Computed values

Q: What does HSE06@PBE give for Cd5MgTe6 (space group P3m1)?
A: The calculated band gap is 1.70 eV.

Task: estimate the PBE+D3(BJ) result for NbS8W3 (space group Pmm2) (+2.4% uniaxial strain along [001]).
Answer: calculated band gap 0.00 eV

Measurements on unstrained AlSb (F-43m) find a band gap of 1.6 eV.
Q: What does PBE give for AlSb (space group Cmcm) (+1.5% uniaxial strain along [010])?
A: The calculated band gap is 0.00 eV.

Q: What does vdW-DF-cx give for B2 MgSc (on the lattice of MgLu)?
A: The calculated band gap is 0.00 eV.